Simulation summary

When Au4Zn (I4/mmm) is calculated with DFT-LDA, the calculated VBM–CBM gap is 0.00 eV.

When cubic SrCl2 is calculated with r²SCAN, the average volume per atom is 28.5 Å3/atom. Measurements on it find a volume of 28.23 Å³/atom (diffraction).

When Al2NP (P-4m2, no. 115) is calculated with GGA-PBEsol, the formation energy from the elements is -0.81 eV atom⁻¹.

We ran BEEF-vdW on HfSn2Te6 (P-3m1, no. 164) (ε_biax = +2% in the (0001) plane, all other strains zero) and found that its density of states within about 0.2 eV of the Fermi energy is 0.381 states/eV per atom, its elastic strain energy is 6.153 meV/atom and its average in-plane stress (σxx + σyy)/2 (tensile > 0) is 1.375 GPa.

We ran MACE-MPA-0 (machine-learned potential) on Nb4CN3 (P2/m, no. 10) and found that its formation energy from the elements is -0.92 eV atom⁻¹.

We ran HSE on MgCdZnTeSe2 (C2, no. 5) and found that its isotropic aggregate VP is 3.906 km/s, its transverse elastic wave velocity in the polycrystal is 1.964 km/s and its Debye characteristic temperature from elastic data is 215.7 K.

When 3R-MoTe2 is calculated with r2SCAN+rVV10+SOC, the average volume per atom is 25.8 Å3/atom. As measured, MoTe2 (P63/mmc) has a volume of 24.96 Å³/atom (diffraction).

When Ti4Pt4Si3Ge (P-43m, no. 215) is calculated with r²SCAN, the average volume per atom is 17.0 Å3/atom.

We ran optB86b-vdW on Cu2MnGeSe3Te (Cm, no. 8) and found that its net magnetization is 0.61 Bohr magnetons per atom.

When Ga4PN3 (P6_3mc, no. 186) is calculated with GGA-PBEsol, the average volume per atom is 13.3 Å3/atom.

We ran SevenNet-0+D3(BJ) (machine-learned potential) on BiSCl (P3m1, no. 156) (in the unit cell of BiSBr) (remark: without LO-TO splitting) and found that its highest optical phonon frequency at Γ is 244 cm⁻¹.

When Ga4Al3N7 (R3m, no. 160) is calculated with HISS, the average volume per atom is 10.8 Å3/atom.

We ran DFT-LDA on CdSO4 (Cmcm) (remark: doubtful: it includes the strain energy of another functional's geometry) and found that its formation energy from the elements is -1.70 eV atom⁻¹. When CdSO4 (Pmn21) is measured, the formation enthalpy is -933.4 kJ/mol (single crystal, 298 K).

We ran HSE on BaMgIn3 (I-4m2, no. 119) and found that its average volume per atom is 29.6 Å3/atom.

When Sc2GeTe (P6_3/mmc, no. 194) (+3.6% [11-20] uniaxial strain) is calculated with MACE-MPA-0 (machine-learned potential), the average volume per atom is 23.9 Å3/atom.

When BaSrGa2Sn2 (P4mm) is calculated with r2SCAN+SOC, the density of states within about 0.2 eV of the Fermi energy is 0.538 states/eV per atom.